{"compound": "rock-salt YP", "space_group": "Fm-3m", "method": "MACE-MPA-0 (machine-learned potential)", "remark": "without LO-TO splitting", "highest Γ-point phonon frequency [cm^-1]": 240}
{"compound": "magnesium metasilicate", "space_group": "Cm", "method": "SevenNet-0 (machine-learned potential)", "remark": "doubtful: it relaxed to a cell whose proportions differ from the given one's by over 8%", "atomic volume [Å³/atom]": 10.6, "lab value": "MgSiO3 (Pbca): volume = 10.41 Å³/atom (diffraction)"}
{"compound": "TiTaCo6", "space_group": "P4/mmm", "system": "biaxially strained by +4.5% in the (100) plane, cell otherwise fixed", "method": "PBEsol", "remark": "doubtful", "D(E) averaged from about 0.2 eV below to about 0.2 eV above E_F [states/eV per atom]": 1.108, "spin polarization near E_F [%]": -86.54, "highest spin magnetic moment among all atomic sites [μ_B]": 1.050}
{"compound": "spinel cadmium selenochromite", "space_group": "Fd-3m", "method": "r2SCAN", "bulk modulus K [GPa]": 74, "lab value": "bulk modulus = 81 GPa (powder, 300 K, synchrotron XRD in helium)"}
{"compound": "FeIrNi2", "space_group": "Fm-3m", "method": "LDA", "remark": "doubtful: a missing or small moment may come from starting with too little spin, or none", "atomic volume [Å³/atom]": 11.1}
{"compound": "Pb2Hg2SeTe3", "space_group": "Cm", "method": "PET-OMAD-S (machine-learned potential)", "frequency of the lowest Γ-point optical mode (negative values denote imaginary frequencies) [cm^-1]": 17.83}
{"compound": "HgZnS2", "space_group": "P3m1", "method": "LDA", "calculated band gap [eV]": 0.51}
{"compound": "Na2H2OSe", "space_group": "Pm", "system": "at p = 12 GPa", "method": "PET-MAD-S 1.6 (machine-learned potential)", "atomic volume [Å³/atom]": 11.7}
{"compound": "Zn3In", "space_group": "Pm-3m", "method": "PET-OMat-S (machine-learned potential)", "remark": "without LO-TO splitting", "highest Γ-point phonon frequency [cm^-1]": 132}
{"compound": "GeBiGaSe4", "space_group": "I-4m2", "system": "at 1 GPa", "method": "PBE", "atomic volume [Å³/atom]": 24.9}
{"compound": "Al3NPAs", "space_group": "Imm2", "method": "PET-OMAD-S (machine-learned potential)", "frequency of the lowest Γ-point optical mode (negative values denote imaginary frequencies) [cm^-1]": 98.73}
{"compound": "BaAl2ZrO6", "space_group": "R32", "method": "PBEsol", "calculated density [g/cc]": 5.801, "average nearest-neighbour interatomic distance [angstrom]": 1.996, "lattice constant a [angstrom]": 5.349, "unit cell dimension c [angstrom]": 13.12, "average nearest-neighbor distance at the 3-coordinate Zr site [angstrom]": 2.070}
{"compound": "Zn2SeTe", "space_group": "P3m1", "method": "PBE", "calculated band gap [eV]": 0.59, "lab value": "ZnSe0.5Te0.5 (alloy, F-43m): band gap = 2.3 eV"}
{"compound": "W3MoS4Te4", "space_group": "Pm", "system": "+1% strain applied along the [010] axis", "method": "r2SCAN+rVV10", "calculated band gap [eV]": 0.00}
{"compound": "lead metastannate", "space_group": "P4mm", "system": "lattice parameters set to PbTiO3 values", "method": "PBE0", "calculated band gap [eV]": 4.52, "lab value": "unstrained PbSnO3 (Fd-3m): band gap = 2.8 eV (powder, UV-vis diffuse reflectance)"}
{"compound": "ZrSi", "space_group": "Cmmm", "method": "PBE", "frequency of the lowest Γ-point optical mode (negative values denote imaginary frequencies) [cm^-1]": 107.1}
{"compound": "BeZnS2", "space_group": "R3m", "system": "+1% biaxial strain parallel to (0001)", "method": "LDA", "calculated smallest valence-to-conduction band gap at the same k-point [eV]": 3.096}
{"compound": "Ge8SSe4Te3", "space_group": "Pm", "system": "+1.5% strain applied along the [010] axis", "method": "rev-vdW-DF2", "directionally averaged hole effective mass (harmonic mean) [m0]": 0.336, "total energy per atom referenced to zero strain [meV atom⁻¹]": 0.750, "uniaxial stress σ (positive in tension) [GPa]": 0.689}
{"compound": "RhIr2", "space_group": "P-3m1", "system": "lattice parameters set to RhCo2 values", "method": "r2SCAN", "D(E) averaged from about 0.2 eV below to about 0.2 eV above E_F [states/eV per atom]": 0.773, "Fermi-surface average of v_F [10⁵ m/s]": 7.675}
{"compound": "TaNb3CO3", "space_group": "R3m", "system": "lattice parameters set to TaNb3CN3 values", "method": "PBE", "D(E) averaged from about 0.2 eV below to about 0.2 eV above E_F [states/eV per atom]": 0.548}
{"compound": "LiAg7O4", "space_group": "C2/m", "system": "-1.5% biaxial strain parallel to (100)", "method": "SevenNet-l3i5+D3(BJ) (machine-learned potential)", "remark": "doubtful: it relaxed to a cell whose proportions differ from the given one's by over 8%", "total energy per atom referenced to zero strain [meV atom⁻¹]": 0.387, "mean in-plane stress σ_∥ (positive = tensile) [GPa]": -0.209}
{"compound": "Fe7CoNi6", "space_group": "P4/mmm", "system": "+1.2% strain applied along the [001] axis", "method": "PBEsol", "net magnetization [μB/atom]": 1.59}
{"compound": "SrLuAl4Ge4", "space_group": "P2/m", "system": "+1.6% biaxial strain parallel to (001)", "method": "PBE", "atomic volume [Å³/atom]": 22.4}
{"compound": "BaPbZr2O6", "space_group": "Pm", "method": "MACE-MPA-0 (machine-learned potential)", "frequency of the lowest Γ-point optical mode (negative values denote imaginary frequencies) [cm^-1]": -27.04}
{"compound": "Hf3NbO8", "space_group": "Pm-3m", "system": "-3% biaxial strain in the (001) plane", "method": "r2SCAN", "remark": "doubtful: the average over energy may be far from the value at the Fermi level itself, and can even change the other way", "D(E) averaged from about 0.4 eV below to about 0.4 eV above E_F [states/eV per atom]": 0.317}
{"compound": "Mg2CdZnSe4", "space_group": "Pm", "method": "PBE", "ΔH_f [eV/atom]": -0.95}
{"compound": "Zr2GeSi3", "space_group": "C2", "method": "PBE", "remark": "doubtful: it includes the strain energy of another functional's geometry", "ΔH_f [eV/atom]": -0.54}
{"compound": "AgCuSn2", "space_group": "P3m1", "system": "lattice parameters set to AgCuAl2 values", "method": "PBEsol", "remark": "doubtful", "Drude plasma frequency for light polarized along c [eV]": 9.623}
{"compound": "lead hafnium oxide", "space_group": "P4mm", "method": "AM05", "remark": "doubtful: it includes the strain energy of another functional's geometry", "structural energy difference relative to the Pm-3m form [meV atom⁻¹]": -28.21}
{"compound": "AgBiGe2P4", "space_group": "I-4", "method": "PET-OMat-S (machine-learned potential)", "ΔH_f [eV/atom]": 0.10}
{"compound": "GaAl3N4", "space_group": "P3m1", "system": "+1.5% biaxial strain parallel to (0001)", "method": "PBEsol", "static k value": 9.3}
{"compound": "arsenopyrite iron arsenide sulfide", "system": "-1% biaxial strain parallel to (100)", "method": "LDA", "remark": "doubtful: the k-points may have missed a band edge, or a crossing of bands", "calculated band gap [eV]": 0.79, "lab value": "unstrained FeAsS (P21/c): band gap = 0.78 eV"}